First-principles data

[HSE06 hybrid DFT] PtGa2S4 (C2/m) (remark: doubtful: it includes the strain energy of another functional's geometry): ΔEf = -0.5 eV per atom
[rev-vdW-DF2] BiGe2ScSe5 (P3m1): V/N = 25 Å³ per atom
[SCAN+rVV10] TiNbAlC (P63mc): ΔEf = -0.7 eV per atom
[r2SCAN meta-GGA] MgP2Sn2 (Cmc2_1): minimum optical phonon frequency ω_min at the Γ point (imaginary modes negative) = 49.11 cm-1
[r2SCAN meta-GGA] Mo2N5W3 (P-6m2): V/N = 10 Å³ per atom
[DFT-LDA] OTi4 (Pm-3m): D(E) averaged from about 0.2 eV below to about 0.2 eV above EF = 0.795 states/eV per atom
[r2SCAN+D3(BJ)+SOC] Al3InN5Sc (R3m): V/N = 12 Å³ per atom
[r2SCAN meta-GGA] Al4P3Sb (I-42m), on the lattice of Ga4P3Sb: average nearest-neighbor distance ⟨dNN⟩ = 2.398 Å, average distance from the Al site to its 4 nearest neighbors = 2.435 Å
[vdW-DF2] O1-nickel dioxide, uniaxially strained by -0.8% along [1-100] (remark: doubtful: it relaxed to a cell whose proportions differ from the given one's by over 8%): V/N = 11 Å³ per atom
[r2SCAN+rVV10] Hf2SSe2Te (P3m1), uniaxial strain ∥ [11-20]: +1.5%, transverse dimensions constant: D(E) averaged from about 0.2 eV below to about 0.2 eV above EF = 0.160 states/eV per atom
[r2SCAN meta-GGA] AgI4In (I-4), 3 GPa: V/N = 36 Å³ per atom
[r2SCAN meta-GGA] C4Ta2TiV (P2/m): ΔEf = -0.8 eV per atom
[PET-OMat-S (machine-learned potential)] BrMgSbSe2 (C2/m) (remark: without LO-TO splitting): highest phonon wavenumber at q = 0 (without LO–TO splitting) = 265 cm-1
[HSE12] Au5Sn (R32): calculated energy gap = 0.0 eV; vs experimental value: band gap 0 eV (a metal, no gap)
[DFT (PBEsol)] iridium (R-3m): D(E) averaged from about 0.2 eV below to about 0.2 eV above EF = 1.041 states/eV per atom, average electron speed at the Fermi level = 5.491 10⁵ m/s, orientationally averaged unscreened plasma frequency = 8.441 eV, ωp (basal plane) = 8.867 eV, Drude plasma energy ħω_p along the c axis = 7.518 eV, direction-averaged ρλ = 4.596 10⁻¹⁶ Ω m²; vs experimental value: Ir (Fm-3m): product of resistivity and mean free path 3.8 10⁻¹⁶ Ω m² (film, 295 K, by Fuchs' model, Fuchs-Sondheimer fit of resistivity against thickness)
[PET-MAD-S 1.6+D3(BJ) (machine-learned potential)] At2Zn (P4_2/nmc): minimum optical phonon frequency ω_min at the Γ point (imaginary modes negative) = 23.97 cm-1